{"compound": "ZnIr2S4", "space_group": "Fd-3m", "method": "hybrid DFT (HSE06)", "calculated E_g [eV]": 2.15}
{"compound": "rutile SnO2", "space_group": "P42/mnm", "measured": "band gap = 3.6 eV (tetragonal)", "method": "evGW@r2SCAN", "calculated E_g [eV]": 3.65}
{"compound": "Cs2F6PRb", "space_group": "Fm-3m", "system": "lattice parameters set to Cs2RbAsF6 values", "method": "hybrid DFT (HSE06)", "calculated E_g [eV]": 5.09}
{"compound": "HgIn4As4S", "space_group": "R3m", "system": "on the lattice of HgIn4P4S", "method": "HSE12s", "calculated E_g [eV]": 0.72}
{"compound": "CdCu2Se4Si", "space_group": "I-42m", "method": "BEEF-vdW", "calculated E_g [eV]": 0.28}
{"compound": "B2 ruthenium monoaluminide", "system": "applied [001]–[110] shear of +4.5%", "measured": "unstrained RuAl (Pm-3m): band gap = 0 eV (metallic, no gap)", "method": "hybrid DFT (HSE06)", "calculated E_g [eV]": 0.00}
{"compound": "Cl2GaI", "space_group": "C2/m", "method": "r2SCAN+rVV10", "remark": "doubtful: it relaxed to a cell whose proportions differ from the given one's by over 8%", "calculated E_g [eV]": 3.31}
{"compound": "I4Na2Pb", "space_group": "Cmmm", "system": "(001) in-plane biaxial strain of +1.2%", "method": "WC", "calculated E_g [eV]": 2.85}
{"compound": "Mo2Ti3", "space_group": "R-3m", "system": "(0001) in-plane biaxial strain of -1%", "method": "LDA (VWN)", "calculated E_g [eV]": 0.00}
{"compound": "Ge2In2STe4", "space_group": "P-3m1", "system": "lattice parameters set to Sn2In2STe4 values", "method": "LDA (VWN)", "calculated E_g [eV]": 0.00}
{"compound": "Co2PdPt5", "space_group": "I4/mmm", "method": "HISS", "calculated E_g [eV]": 0.00}
{"compound": "In3AlS6", "space_group": "R3", "method": "hybrid DFT (HSE06)", "calculated E_g [eV]": 1.95}